Crystal & Space group & Case & Theory & Remark & Result & expt. \\
\hline
K3Na2AuO2Te & P-4m2 & +2% biaxial strain in the (001) plane, other dimensions held & HLE17 & - & hole effective mass (harmonic mean over directions) 1.643 m0 & - \\
Rb$_{2}$SiH$_{6}$ & Fm$\bar{3}$m & - & r²SCAN & - & volume 14.8 Å³ per atom & - \\
Cr3Fe & P63/mmc & - & PBEsol & - & density of states within about 0.2 eV of the Fermi energy 1.910 states/eV per atom & - \\
Fe-Ga-Al compound Fe$_{6}$GaAl$_{5}$ & Cmmm & ISPIN = 1 & BEEF-vdW & - & volume 11.9 Å³ per atom & - \\
Ni3Au4 & I4/mmm & +2.4% uniaxial strain along [100], other dimensions held & PBEsol & - & mean distance to the closest neighbouring atom 2.573 Å; shortest bond length from Au to its first coordination sphere 2.642 Å; first-shell Au bond distance (max.) 2.950 Å & - \\
Sc$_{2}$Hg$_{3}$Sb$_{4}$ (scandium mercury antimonide) & P$\bar{4}$3m & uniaxial strain ∥ [110]: +3.6%, transverse dimensions constant & HSE06 & - & calculated bandgap 0.79 eV & - \\
Ta2Co9Ni & P4/mmm & - & r²SCAN & - & transverse wave speed c$_{T}$ in a polycrystalline solid 3.038 km/s; Debye characteristic temperature from elastic data 446.6 K & - \\
Ti-Ir-Cu-In compound TiIrCuIn & F$\bar{4}$3m & at the lattice parameters of ZrIrCuIn & SCAN & - & calculated bandgap 0.00 eV & - \\
In$_{2}$Al$_{4}$P$_{3}$As$_{3}$ & P3m1 & - & PBEsol & - & electron effective mass 0.36 m0 & - \\
C$_{4}$H$_{16}$Cl$_{6}$N$_{2}$Pt & Immm & ε_[100] = -1.6%, uniaxial & r2SCAN+D3(BJ) & doubtful & electron effective mass 1.62 m0 & - \\
Ni-Au-Sn compound Ni$_{2}$Au$_{2}$Sn$_{3}$ & Amm2 & - & PBEsol & - & Debye characteristic temperature from elastic data 188.2 K & - \\
CaAu$_{5}$Si$_{2}$ (calcium gold silicide) & Immm & ε_[010] = +1%, uniaxial & HSE06 & - & density of states within about 0.2 eV of the Fermi energy 0.260 states/eV per atom & - \\
TaNb$_{3}$N$_{4}$ (tantalum niobium nitride) & P2$_{1}$/m & at 3 GPa & r²SCAN & - & calculated bandgap 0.00 eV & - \\
Mn2Hg2SeTe3 & Cm & - & PBEsol+DMFT & - & largest local d moment surviving at long times in the paramagnet 4.407 Bohr magnetons; maximum instantaneous local moment of a d shell 4.455 Bohr magnetons & - \\
BaIr & Cmcm & - & MACE-MPA-0 (machine-learned potential) & - & structural energy difference relative to the R$\bar{3}$m form 28.24 meV per atom & - \\
Nb-Co-Ni-Al compound NbCoNiAl & F$\bar{4}$3m & - & PBEsol & - & volume 12.8 Å³ per atom & - \\
B$_{6}$PBi$_{3}$Sb$_{2}$ & P3m1 & uniaxial strain ∥ [1$\bar{1}$00]: +2.4%, transverse dimensions constant & HSEsol & - & calculated bandgap 0.22 eV & - \\
NiTeMoO$_{6}$ & P2$_{1}$2$_{1}$2 & - & r2SCAN+rVV10 & not the ground state & volume 12.8 Å³ per atom & - \\
Fe$_{4}$AuGeC$_{2}$ & P$\bar{6}$m2 & - & r²SCAN & without LO-TO splitting & highest phonon wavenumber at q = 0 (without LO–TO splitting) 604 cm⁻¹ & - \\
CCl$_{2}$Se$_{4}$ & Pna2$_{1}$ & - & r2SCAN+rVV10 & doubtful: it includes the strain energy of another functional's geometry & E$_{f}$ 0.02 eV/atom & - \\
Ni-Co compound NiCo$_{4}$ & I4/mmm & - & r²SCAN & - & ρ 9.083 g/cc; mean distance to the closest neighbouring atom 2.473 Å; unit-cell parameter a 2.475 Å; lattice constant c 17.57 Å; avg. NN distance at the Co site (12 neighbors) 2.478 Å & - \\
A-La$_{2}$O$_{3}$ & - & ε_[11$\bar{2}$0] = -2%, uniaxial & PET-OMat-S (machine-learned potential) & - & volume 16.6 Å³ per atom & unstrained La2O3 (Ia-3): volume 18.62 Å³/atom (diffraction) \\
Ge$_{2}$TiSe$_{2}$Te$_{2}$ & C2/m & at the lattice parameters of Ge$_{2}$SnSe$_{2}$Te$_{2}$ & r2SCAN+rVV10 & doubtful: a control may not isolate what it is meant to, or may not be quite as described & calculated bandgap 0.23 eV & - \\
Ba$_{2}$Mg$_{6}$SnSi$_{2}$ (barium magnesium tin silicide) & Cm & - & r²SCAN & - & density of states within about 0.4 eV of the Fermi energy 0.354 states/eV per atom & - \\